## ordered Hf₁.₅Zr₀.₅Sn [P4̄m2]
PET-OMAD-S (machine-learned potential) results
lowest optical phonon frequency at Γ (imaginary shown as negative): 62.76 cm^-1

## Ti2MoNbC4 [P4mm]
PBEsol results
remark: without LO-TO splitting
highest phonon wavenumber at q = 0 (without LO–TO splitting): 660 cm^-1

## chalcopyrite-type ZnGeP₂
r2SCAN results
theoretical bandgap energy: 1.4 eV
observed: band gap = 2.05 eV (experimental pseudodirect gap quoted from Landolt-Börnstein)

## Al₂Co₃La [P6/mmm]
HSE06 results
theoretical bandgap energy: 0.0 eV

## monoclinic Cu2SiS3 [Cc], -1.5% biaxial strain in the (001) plane
r2SCAN+D3(BJ) results
theoretical bandgap energy: 1.6 eV
observed: unstrained Cu2SiS3 (Cc): band gap = 2.56 eV (powder)

## CuRu₅W₂ [Amm2]
r2SCAN results
bulk resistivity at room temperature: 31 μΩ-cm

## alpha-Li₂O
GW (G0W0 from PBE) results
theoretical minimum direct band gap: 7.848 eV

## CdAg₂GeSe₂Te₂ [C2], -0.5% uniaxial strain along [010]
r2SCAN results
lowest optical phonon frequency at Γ (imaginary shown as negative): 27.97 cm^-1